crystal  space group  measured  method  remark  magnetic moment [μ_B/atom]
Co2Ge (dicobalt germanide)  Pnma  -  r2SCAN  the magnetic order is undecided  0.57
Mn2Sc2O7  Fd-3m  -  r2SCAN+U  -  0.55
ScFe6Ga6  Immm  -  r2SCAN  -  1.00
o-zirconium(IV) nitride  -  -  HSE06  -  0.00
Ti2MoAl  P4/mmm  -  r2SCAN  -  0.00
MgCu4In  F-43m  -  r2SCAN  -  0.00
rock salt lanthanum monoselenide  -  -  r2SCAN  -  0.00
KCrF3  I4/mcm  -  r2SCAN+U  -  0.00
ordered Sr0.5Ca0.5Te  R-3m  -  r2SCAN  -  0.00
Ti15VO24  P1  -  r2SCAN  the magnetic order is undecided  0.05
Pb3CdSe4  Pm-3m  -  r2SCAN+rVV10  -  0.00
HfSe3 (hafnium triselenide)  P2_1/m  -  r2SCAN  -  0.00
NaAlPH  P3m1  -  r2SCAN  -  0.00
Fe3Ga4  C2/m  net moment = 0.643 μB/atom (at a low temperature, from the saturation magnetisation, on a single crystal)  r2SCAN  -  0.00
RhPdP  P4/nmm  -  r2SCAN  -  0.00
GdCuO3  R-3c  -  r2SCAN+U  -  0.00
TiVS3  P2_1/m  -  r2SCAN  -  0.00
Ti3Si2  P4/mbm  -  r2SCAN  -  0.00
CuSbSe  Pnma  -  optB86b-vdW  -  0.00
V2RuB2  P4/mbm  -  r2SCAN  the magnetic order is undecided  0.14
LaRhHg  P-62m  -  r2SCAN  -  0.00
Zn2VO4  Imma  -  r2SCAN+rVV10  -  0.00
TmAu3Al7  R-3c  -  r2SCAN  4f moments left out  0.00
BaYTl2  P4/mmm  -  r2SCAN  -  0.00